With DFT-PBEsol, we obtain for strontium disilicide (P4<sub>1</sub>32, cubic) ((111) plane strained biaxially by -3%) an average volume per atom of 21.9 A^3/atom. As measured, unstrained SrSi2 (P4132) has a volume of 23.26 Å³/atom (diffraction). Calculations on NbWMo2S8 (Imm2) (+0.5% biaxial strain in the (010) plane) with GFN1-xTB (tight binding) (remark: doubtful: it relaxed to a cell whose proportions differ from the given one's by over 8%) yield an average volume per atom of 17.3 A^3/atom. Calculations on Na<sub>2</sub>AgCuO<sub>4</sub> (sodium silver copper oxide) (Amm2, orthorhombic) ((100) plane strained biaxially by +1.5%) with DFT-PBE yield an average volume per atom of 15.1 A^3/atom. With DFT-PBEsol, we obtain for ordered Sc<sub>0.5</sub>Ga<sub>0.5</sub>N (P3m1, trigonal) ((11-20) plane strained biaxially by +4.5%) an average volume per atom of 13.5 A^3/atom.